Ga2AlSb3 [I-4m2] / LDA / mean atomic volume: 28.3 Å³ per atom
orthorhombic ordered W0.5Mo0.5O3 [Imma, No. 74], at 1.5 GPa / PET-OMAD-S (machine-learned potential) / mean atomic volume: 13.8 Å³ per atom
rock-salt germanium monosulfide / GGA-PBE / mean atomic volume: 20.0 Å³ per atom [measured: GeS (Pnma): volume = 20.48 Å³/atom (diffraction)]
trigonal Nb4Zr2C3N3 [P3m1, No. 156], +1.2% biaxial strain parallel to (10-10) / GGA-PBE / mean atomic volume: 11.6 Å³ per atom
hexagonal mercury (Hg) [P6/mmm, No. 191], uniaxial strain ∥ [0001]: -1.6% / r²SCAN / mean atomic volume: 27.2 Å³ per atom [measured: unstrained Hg (P21/c): volume = 45.13 Å³/atom (diffraction)]
monoclinic SnPdAg2 [Pm, No. 6] / GGA-PBEsol / mean atomic volume: 17.3 Å³ per atom
rhombohedral ordered KCl0.5I0.5 [R-3m, No. 166] / MACE-MPA-0 (machine-learned potential) / mean atomic volume: 38.8 Å³ per atom
cubic ordered Mg0.75Zn0.25S [Pm-3m, No. 221], -1.5% biaxial strain parallel to (001) / GGA-PBEsol / mean atomic volume: 16.6 Å³ per atom
wurtzite ZnO [P63mc], -1.5% uniaxial strain along [11-20] / Tersoff (force field) / mean atomic volume: 11.7 Å³ per atom [measured: unstrained ZnO (P63mc): volume = 11.90 Å³/atom (293 K, diffraction)]
SrTi2Cr2O9 [Pmmn] / PBE+U / mean atomic volume: 12.5 Å³ per atom
PdSe [P63/mmc] / GGA-PBE / mean atomic volume: 18.8 Å³ per atom [measured: PdSe (P42/mbc): volume = 19.50 Å³/atom (153 K, diffraction)]
rhombohedral BiNbLi2O6 [R3, No. 146] / MACE-MPA-0 (machine-learned potential) / mean atomic volume: 12.4 Å³ per atom
perovskite-type rubidium niobate [Amm2, No. 38] / MACE-MPA-0 (machine-learned potential) / mean atomic volume: 14.6 Å³ per atom [measured: volume = 13.63 Å³/atom (300 K, diffraction)]
WC-type molybdenum phosphide, +1.2% biaxial strain parallel to (0001) / GGA-PBEsol / mean atomic volume: 14.4 Å³ per atom [measured: unstrained MoP (P-6m2): volume = 14.35 Å³/atom (diffraction)]
cubic silver oxide, -1.6% biaxial strain parallel to (001) / GGA-PBEsol / mean atomic volume: 17.4 Å³ per atom [measured: unstrained Ag2O (Pn-3m): volume = 17.98 Å³/atom (diffraction)]
Mg4HgO5 [Immm] / PBE+D3 / mean atomic volume: 10.6 Å³ per atom
MnP-type FeAs [Pnma] / GGA-PBE / mean atomic volume: 13.5 Å³ per atom [measured: volume = 13.81 Å³/atom (diffraction)]
hexagonal ScBaBO3F2 [P-62c, No. 190] / r²SCAN / mean atomic volume: 13.0 Å³ per atom
tetragonal MoTaC2 [P4/mmm, No. 123] / GGA-PBE / mean atomic volume: 10.8 Å³ per atom
monoclinic ordered TiGe0.5Si1.5 [P2/c, No. 13], +1% biaxial strain parallel to (001) / GGA-PBEsol / mean atomic volume: 14.5 Å³ per atom
rhombohedral B2NP [R3m, No. 160], +2% biaxial strain parallel to (0001) / r²SCAN / mean atomic volume: 9.1 Å³ per atom
rhombohedral GaInO3 [R32, No. 155], -2% biaxial strain parallel to (0001) / GGA-PBEsol / mean atomic volume: 11.0 Å³ per atom [measured: unstrained GaInO3 (P63/mmc): volume = 11.42 Å³/atom (diffraction)]
SnTiSSe3 [P3m1] / PBE+D3(BJ) / mean atomic volume: 22.7 Å³ per atom
trigonal In2BiLaO6 [P-3m1, No. 164], -2.4% biaxial strain parallel to (0001) / PBE+D3 / mean atomic volume: 15.4 Å³ per atom
tetragonal Au4Mn [I4/m, No. 87] / SCAN / mean atomic volume: 16.5 Å³ per atom
zinc-blende iron mononitride [F-43m, No. 216], uniaxial strain ∥ [110]: -1.6% / PET-OMat-S (machine-learned potential) / mean atomic volume: 9.4 Å³ per atom [measured: unstrained FeN (F-43m): volume = 9.99 Å³/atom (diffraction)]
monoclinic CPb3 [Pm, No. 6], uniaxial strain ∥ [100]: -1.2% / GGA-PBEsol / mean atomic volume: 28.3 Å³ per atom
rock-salt LiCl [Fm-3m] / rSCAN / mean atomic volume: 16.7 Å³ per atom [measured: volume = 17.00 Å³/atom (diffraction)]
trigonal Zn3Cd3Se2Te4 [P3m1, No. 156], uniaxial strain ∥ [1-100]: +1% / SevenNet-0 (machine-learned potential) / mean atomic volume: 30.8 Å³ per atom
wurtzite boron phosphide, at 5 GPa / r²SCAN / mean atomic volume: 11.4 Å³ per atom [measured: BP (F-43m) at ambient pressure: volume = 11.68 Å³/atom (diffraction)]
tetragonal AlPrGe [I41md, No. 109] / LDA / mean atomic volume: 21.0 Å³ per atom [measured: volume = 22.07 Å³/atom (diffraction)]
zinc-blende cadmium sulfide / GGA-PBEsol / mean atomic volume: 24.8 Å³ per atom [measured: volume = 24.81 Å³/atom (diffraction)]